Simulation summary

Compound & Space group & Case & Method & Result & experiment \\
\hline
M-YTaO4 & C2/c & +3% uniaxial strain along [100] & DFT (LDA) & calculated band gap 4.17 eV & unstrained YTaO4 (C2/c): band gap = 5.0 eV (transmittance) \\
rhombohedral STeY2 & #166 & - & MS0 & volume 25.1 Å³/atom & - \\
tetragonal BMgN3Sr2 & #123 & - & PET-OMAD-S (machine-learned potential) & volume 15.5 Å³/atom & - \\
tetragonal AuCu3Y2 & #99 & - & mBEEF & calculated band gap 0.00 eV & - \\